When LaSiAl3 [I4mm] is calculated with r2SCAN, the DOS within ~0.2 eV of EF is 0.385 states/eV per atom, the Drude ħω_p (rms average over x, y and z) is 4.725 eV, the ab-plane unscreened plasma frequency is 4.394 eV, the c-axis Drude plasma frequency is 5.326 eV, the ρ0λ averaged over transport directions is 15.87 10⁻¹⁶ Ω m² and the basal-plane ρλ is 18.51 10⁻¹⁶ Ω m².
When orthorhombic SeSiZr3 [Cmcm, orthorhombic] is calculated with OFR2, the DOS within ~0.2 eV of EF is 0.528 states/eV per atom.
When rhombohedral AlO2Pt [R-3m, rhombohedral] is calculated with PBEsol, the DOS within ~0.2 eV of EF is 0.141 states/eV per atom, the GH is 116.7 GPa, the Young's modulus (Voigt–Reuss–Hill average) is 300.3 GPa, the single-crystal elastic constant C11 is 388.1 GPa, the single-crystal elastic constant C12 is 136.7 GPa and the single-crystal elastic constant C13 is 98.13 GPa.
We ran SOGGA on tetragonal NiZn8 [I4/mmm, tetragonal] and found that its DOS within ~0.2 eV of EF is 0.261 states/eV per atom.
Measurements on CoPt (P4/mmm) find an ordered moment of 1.7 μB (for Co, on a powder). When L10 CoPt (-2% uniaxial strain along [001]) is calculated with LDA+SOC, the DOS within ~0.2 eV of EF is 1.290 states/eV per atom, the highest spin moment of any atom is 1.715 μB and the maximum absolute local orbital moment is 0.085 μB.
We ran PBEsol on tetragonal BaGe3Pt [I4mm, tetragonal] and found that its DOS within ~0.2 eV of EF is 0.348 states/eV per atom, its Drude ħω_p (rms average over x, y and z) is 4.578 eV, its ab-plane unscreened plasma frequency is 4.859 eV, its c-axis Drude plasma frequency is 3.954 eV, its ρ0λ averaged over transport directions is 18.32 10⁻¹⁶ Ω m² and its basal-plane ρλ is 16.92 10⁻¹⁶ Ω m².
When tetragonal AuCaPbZn2 [I4mm, tetragonal] is calculated with r2SCAN, the DOS within ~0.2 eV of EF is 0.424 states/eV per atom.
We ran HSE06 on Re3N [P-6m2] and found that its DOS within ~0.2 eV of EF is 0.362 states/eV per atom and its mean magnitude of the group velocity on the Fermi surface is 7.229 10⁵ m/s.